Simulation summary

crystal  space group  system  method  remark  theoretical minimum vertical band gap [eV]  observed
HfTiO4(010)  P2_1/m, monoclinic  film thickness 7.3 Å  HSE  -  5.130  -
In2GaP3(11-20)  P3m1, trigonal  film thickness 8.1 Å  HSE06@PBE  -  2.170  -
BiSbSTe2  R3m, rhombohedral  freestanding sheet, 3L  optB86b-vdW  doubtful: the gap is so narrow that the bands may be crossed or inverted  0.043  -
Sn2SSe  Amm2, orthorhombic  freestanding sheet, thickness 1 layer  r²SCAN+rVV10  doubtful  1.398  -
CdZnO2(11-20)  P3m1, trigonal  film thickness 8.4 Å  GGA-PBEsol  -  0.747  -
BiSbSeTe2  P2/m, monoclinic  freestanding sheet, thickness 1 layer  HSE  -  1.388  -
SnSeS  Imma  (110) surface, 13.5 Å film  PBE+D3(BJ)  -  0.480  -
ScH2Cl(11-20)  P6/mmm, hexagonal  film thickness 5.4 Å  GGA-PBE  -  0.756  -
GaAlO3(0001)  R-3, rhombohedral  film thickness 17.9 Å  WC  -  3.533  GaAlO3 (alloy, R-3c): band gap 6.45 eV (film, XPS energy-loss onset)
In3AlP4  P3m1, trigonal  -  HSE06@PBE  -  1.864  In3AlP4 (alloy, P63mc): band gap 2.05 eV (nanostructure, 300 K, cathodoluminescence)
rutile TiO2(100)  -  film thickness 9.2 Å  GGA-PBEsol  -  2.420  bulk TiO2 (rutile, P42/mnm): smallest direct gap 3.2 eV
HgGeNAs  P3m1  (11-20) surface, 7.7 Å film  GGA-PBE  -  1.040  -
tetragonal scheelite BiVO4  -  -  GGA-PBE  -  2.188  -
GaAlAs2(11-20)  P3m1, trigonal  film thickness 6.0 Å  GGA-PBEsol  -  0.893  -
SrCa3O4  C2/m, monoclinic  -  HSE06@PBE  -  5.662  -
GaAl2P3  Imm2  (100) surface, 5.8 Å film  BLYP+D3(BJ)  -  0.735  -
Al5GaAs6  P31m  (10-10) surface, 18.2 Å film  GGA-PBEsol  -  1.519  -
alpha-LiFeO2-type LiInO2(110)  -  film thickness 6.1 Å  GGA-PBEsol  -  1.767  -
cubic SrF2(111)  -  film thickness 10.1 Å  HSE06@PBE  -  8.377  -
Sc2Ge2S5  P-3m1  -  HSE03  -  1.238  -
ScAlN2  P4/mmm  -  GGA-PBE  -  0.753  -
Ge3H  -  sheet, with F for the outermost H  HSE  -  0.939  -
CaPbF4(010)  P2_1/m, monoclinic  film thickness 7.5 Å  HSE06@PBE  -  6.192  -
ScGaN2(010)  Pmmn, orthorhombic  film thickness 4.5 Å  DFT-LDA  -  2.048  -
matlockite-type BaHCl(100)  -  film thickness 4.4 Å  HSE  -  5.229  -
RbO  Immm, orthorhombic  -  GGA-PBE  -  1.984  -
BAs  Fmm2  sheet, 1 layer  DFT-LDA  -  0.764  bulk BAs (F-43m): smallest direct gap 4.12 eV (298 K, ellipsometry)
GeSi2  C2/m  (001) surface, 4.5 Å film, hydrogen-capped  DFT-LDA  -  1.885  -
2H-WTe2  -  freestanding sheet, 2L  DFT-LDA  -  1.037  -
zinc-blende AlAs(110)  F-43m, cubic  film thickness 8.0 Å  r²SCAN  -  2.062  bulk AlAs (F-43m): smallest direct gap 3.02 eV
delafossite CuGaO2(11-20)  -  film thickness 7.4 Å  GGA-PBEsol  -  0.652  bulk CuGaO2 (Pna21): band gap 1.47 eV (powder, diffuse reflectance absorption edge)
Rb2SnO2(100)  P2_12_12_1, orthorhombic  film thickness 11.8 Å  GGA-PBE  -  1.938  -